Simulation summary

LiSbSe₂ [P3̄m1] was studied in r2SCAN meta-GGA, where its mass density equals 5.08 g/cc, its decomposition energy (negative if stable) equals 41 meV/atom and its cohesion energy equals 2.97 eV atom⁻¹. Lu₂SI₂ [R3̄m] was studied in r2SCAN+rVV10, where its theoretical bandgap energy equals 0.0 eV. CaLaAl₂ [Amm2] was studied in r2SCAN meta-GGA, where its formation energy from the elements equals -0.3 eV atom⁻¹. Experiment gives KZnP (P63/mmc) a volume of 24.48 Å³/atom (diffraction). KZnP [P6₃/mmc] was studied in r2SCAN meta-GGA, where its average volume per atom equals 24 A^3/atom. Within HSE06 hybrid DFT, Cs₂AgAuCl₆ [P2₁] is found to have a theoretical Eg (direct) of 1.40 eV. SrAlSn [P6₃/mmc] was studied in r2SCAN meta-GGA, where its bulk modulus K equals 42 GPa. RbSiF₅ [Pna2₁] was studied in PBE0, where its average volume per atom equals 15 A^3/atom. Mn₂FeF₇ [C2/m] was studied in r2SCAN+U, where its mass density equals 3.49 g/cc and its decomposition energy (negative if stable) equals 45 meV/atom.